Calculated properties

Within r²SCAN, HfY₂GeO₇ (Cm, no. 8) is found to have a calculated VBM–CBM gap of 4.94 eV.
Ni₃GeSi₂ (Pmm2, no. 25) (biaxially strained by +2% in the (001) plane) was studied in GGA-PBEsol, where its calculated VBM–CBM gap equals 0.00 eV.
Bi₂O₂BrI (P4mm, no. 99) was studied in GW (G₀W₀@PBEsol), where its calculated VBM–CBM gap equals 2.56 eV. When Bi2O2BrI (alloy, P4/nmm) is measured, the band gap is 1.86 eV (optical absorption edge).
YGa₂BN₄ (Pm, no. 6) was studied in GGA-PBEsol, where its calculated VBM–CBM gap equals 1.35 eV.
ScGa₂B₃N₆ (P3m1, no. 156) was studied in HSE, where its calculated VBM–CBM gap equals 2.55 eV.
Within HSE, NbN (I4₁md, no. 109) is found to have a calculated VBM–CBM gap of 0.90 eV. Experiment gives NbN (phase not stated) a band gap of 0 eV (a metal, no gap).
Al₃InP₂As₂ (Pmm2, no. 25) (+1.6% [100] uniaxial strain) was studied in GLLB-SC, where its calculated VBM–CBM gap equals 2.30 eV.
Ni₂AsCl (P4mm, no. 99) was studied in rev-vdW-DF2, where its calculated VBM–CBM gap equals 0.00 eV.
Within HSEsol, AgCrZrSe4 (P2/m) is found to have a calculated VBM–CBM gap of 0.59 eV.
PbSnO3 (P4mm) (on the lattice of PbTiO3) was studied in DFT-LDA, where its calculated VBM–CBM gap equals 1.84 eV. When unstrained PbSnO3 (Fd-3m) is measured, the band gap is 2.8 eV (powder, UV-vis diffuse reflectance).
Within PBE+D3(BJ), TiMo2ReS8 (Imm2) (+1% uniaxial strain along [100], other dimensions held) is found to have a calculated VBM–CBM gap of 0.00 eV.
In3AlN4 (Pm) (-0.75% biaxial strain in the (100) plane) was studied in PBE0@PBE, where its calculated VBM–CBM gap equals 1.98 eV.
cubic K₂SiF₆ (+3% [111] uniaxial strain) was studied in HSEsol, where its calculated VBM–CBM gap equals 9.66 eV. Experiment gives unstrained K2SiF6 (Fm-3m) an optical gap of 9.6 eV (powder, 7.3 K, exciton peak in synchrotron VUV luminescence excitation spectrum).
Sn3PtS7Se (R3m) (+0.5% uniaxial strain along [0001]) was studied in HSE06@PBE, where its calculated VBM–CBM gap equals 1.49 eV.
Within HSE06@PBE, K2Ge2Si2O7 (P-3m1) is found to have a calculated VBM–CBM gap of 4.60 eV.
PbGe₂SiO₈ (C2, no. 5) (+0.5% [100] uniaxial strain) was studied in optB88-vdW, where its calculated VBM–CBM gap equals 1.63 eV.
Within r²SCAN, Sn₄InPdAu₂ (P2/m, no. 10) (biaxially strained by +1.5% in the (001) plane) is found to have a calculated VBM–CBM gap of 0.00 eV.
Within r2SCAN+rVV10, 1T-HfSe2 (P-3m1) (-3% biaxial strain in the (0001) plane, other dimensions held) is found to have a calculated VBM–CBM gap of 0.33 eV. Experimentally, unstrained HfSe2 (P-3m1) has a band gap of 1.13 eV.
Ga₂InN₃ (Cm, no. 8) was studied in HSE06@PBE, where its calculated VBM–CBM gap equals 1.76 eV.
Within rev-vdW-DF2, WMo3Te8 (Imm2) is found to have a calculated VBM–CBM gap of 0.73 eV.
GaB₃P₄ (Amm2, no. 38) (Ima2 ordering) was studied in r²SCAN, where its calculated VBM–CBM gap equals 0.41 eV.
Within mBJ, Zr₃Ge₂SiN₈ (Pm, no. 6) is found to have a calculated VBM–CBM gap of 2.96 eV.
Within WC, GaBSb₂ (R3m, no. 160) is found to have a calculated VBM–CBM gap of 0.00 eV.
Within LAK, CuAl (R-3m, no. 166) (lattice fixed to that of PtCu) is found to have a calculated VBM–CBM gap of 0.00 eV. Measurements on unstrained CuAl (C2/m) find a band gap of 0 eV (metallic, no gap).